Within PBEsol, Y2SSe2 (Immm) (-3% biaxial strain in the (100) plane) is found to have a volume of 26 Å³/atom.

tetragonal Al$_{6}$CoLa (P4/mmm, tetragonal) was studied in LDA, where its volume equals 18 Å³/atom.

Hf2InN (R-3m) was studied in r2SCAN, where its volume equals 17 Å³/atom.

Within r2SCAN, LaCo2B2 (I4/mmm) (at 3 GPa) is found to have a volume of 13 Å³/atom.

tetragonal Al$_{3}$CuNiRu (P4mm, tetragonal) was studied in PBEsol, where its volume equals 13 Å³/atom.

Within PBEsol, cubic CdCl$_{3}$Fr (Pm$\bar{3}$m, cubic) is found to have a volume of 29 Å³/atom.

Within HSE06, rhombohedral MoPd$_{4}$ (R$\bar{3}$m, rhombohedral) (-1.5% biaxial strain in the (0001) plane) is found to have a volume of 15 Å³/atom.

Within LDA, cubic AgInLaSr (F$\bar{4}$3m, cubic) is found to have a volume of 28 Å³/atom.

Within HSE06, Sr4MgZnAl2In4 (P1) is found to have a volume of 28 Å³/atom.

Within HSE06, NaLaS2 (R-3m) is found to have a volume of 26 Å³/atom.

Within PET-OMat-S (machine-learned potential), cubic Rh$_{7}$V (Fm$\bar{3}$m, cubic) is found to have a volume of 14 Å³/atom.

hexagonal CInTiW (P$\bar{6}$m2, hexagonal) was studied in HSE06, where its volume equals 14 Å³/atom.

Within PBEsol, hexagonal AgCaP (P6$_{3}$/mmc, hexagonal) is found to have a volume of 20 Å³/atom. As measured, AgCaP (P-62m) has a volume of 19.93 Å³/atom (diffraction).

orthorhombic As$_{2}$BaCu (Cmcm, orthorhombic) was studied in PBEsol, where its volume equals 22 Å³/atom.

tetragonal Ba$_{2}$Ge$_{2}$MgZn (P$\bar{4}$m2, tetragonal) was studied in HSE12+SOC, where its volume equals 28 Å³/atom.

Within PBEsol, trigonal Cd$_{3}$Se$_{2}$Te (P3m1, trigonal) (-1.5% biaxial strain in the (0001) plane) is found to have a volume of 30 Å³/atom.

Within r2SCAN+D3(BJ)+SOC, triclinic GaHgI$_{4}$ (P$\bar{1}$, triclinic) is found to have a volume of 39 Å³/atom.

tetragonal AsLaPd (I4$_{1}$md, tetragonal) was studied in r2SCAN+rVV10, where its volume equals 22 Å³/atom.

orthorhombic PdSn (Cmcm, orthorhombic) was studied in r2SCAN, where its volume equals 19 Å³/atom. Experimentally, PdSn (Pnma) has a volume of 18.74 Å³/atom (diffraction).

Within optB86b-vdW, tetragonal GaInN$_{2}$ (I$\bar{4}$2d, tetragonal) is found to have a volume of 14 Å³/atom.

trigonal Pt$_{2}$Se$_{6}$Sn (P$\bar{3}$m1, trigonal) (+0.5% biaxial strain in the (0001) plane) was studied in HSE06+D3(BJ), where its volume equals 21 Å³/atom.

tetragonal Al$_{3}$P$_{5}$Sb$_{2}$ (I$\bar{4}$m2, tetragonal) (at 3 GPa) was studied in LDA, where its volume equals 22 Å³/atom.

tetragonal CaLa$_{2}$Zn (P4/mmm, tetragonal) was studied in PET-OMat-S (machine-learned potential), where its volume equals 34 Å³/atom.

hexagonal B$_{4}$MoV (P6/mmm, hexagonal) was studied in PET-MAD-S 1.6 (machine-learned potential), where its volume equals 8 Å³/atom.